First-principles data

Hf1 O6 Pb2 Ti1 [P4mm, No. 99] by GGA-PBEsol -> average volume per atom 13.2 Å³ per atom
PdNiGeSi [Pmc21] by PET-OMat-S (machine-learned potential) -> average volume per atom 14.4 Å³ per atom
Al2CoRu [P4/mmm] by RPBE -> average volume per atom 13.0 Å³ per atom
Al3 As2 O12 P1 [C2, No. 5] by MACE-MPA-0+D3(BJ) (machine-learned potential) -> average volume per atom 13.6 Å³ per atom
Al3 Ga1 P4 [P-43m, No. 215] by GGA-PBE -> average volume per atom 20.9 Å³ per atom
diamond cubic Si by GGA-PBE -> average volume per atom 20.5 Å³ per atom; vs experimental value: volume = 20.02 Å³/atom (diffraction)
rutile TiO2 [P42/mnm] by GGA-PBE -> average volume per atom 10.7 Å³ per atom; vs experimental value: volume = 10.38 Å³/atom (diffraction)
Hg2 S1 Te2 Zn1 [Cm, No. 8] by PET-MAD-S 1.6 (machine-learned potential) -> average volume per atom 29.6 Å³ per atom
As1 Ga5 N3 P1 [Cm, No. 8] by GGA-PBE -> average volume per atom 15.3 Å³ per atom
S2 Se1 Zn3 [Cc, No. 9] by PET-OMat-S (machine-learned potential) -> average volume per atom 21.3 Å³ per atom
Ba1 O4 Ru1 Sr1 [I4mm, No. 107] by MACE-MPA-0 (machine-learned potential) -> average volume per atom 15.0 Å³ per atom
As2 Ba1 Co1 Fe1 [I-4m2, No. 119] by CHGNet 0.3.0 (machine-learned potential) -> average volume per atom 20.0 Å³ per atom
chalcopyrite CdGeAs2 [I-42d, No. 122] by GGA-PBEsol -> average volume per atom 25.0 Å³ per atom
Al1 In1 P1 Sb1 [R3m, No. 160] by GGA-PBEsol -> average volume per atom 27.0 Å³ per atom
C3 Si5 [P-43m, No. 215] by DFT-LDA -> average volume per atom 12.1 Å³ per atom
B2NAs [P1] by r2SCAN+D3(BJ) -> average volume per atom 10.6 Å³ per atom
alpha-Hg2MoO4 [C2/c] by r2SCAN+rVV10 -> average volume per atom 16.1 Å³ per atom
C1 Nb1 [Immm, No. 71] by PET-MAD-S 1.6 (machine-learned potential) -> average volume per atom 11.4 Å³ per atom; vs experimental value: C1 Nb1 (Fm-3m): volume = 11.16 Å³/atom (diffraction)
CsCl-type KCl by PBE+D4 -> average volume per atom 27.3 Å³ per atom; vs experimental value: KCl (Fm-3m): volume = 31.08 Å³/atom (298 K, diffraction)
Bi1 Li3 [P63/mmc, No. 194] by PET-MAD-S 1.6 (machine-learned potential) -> average volume per atom 20.9 Å³ per atom
Li3 P1 S1 Se3 [Cm, No. 8] by SevenNet-0+D3(BJ) (machine-learned potential) -> average volume per atom 20.9 Å³ per atom
rock-salt SnSe [Fm-3m] by PET-MAD-S 1.6 (machine-learned potential) -> average volume per atom 27.4 Å³ per atom; vs experimental value: volume = 27.27 Å³/atom (diffraction)
spinel ZnGa2O4 [Fd-3m] by GGA-PBEsol -> average volume per atom 10.4 Å³ per atom
As1 In2 Sb1 [Pmn21, No. 31] by GGA-PBE -> average volume per atom 33.0 Å³ per atom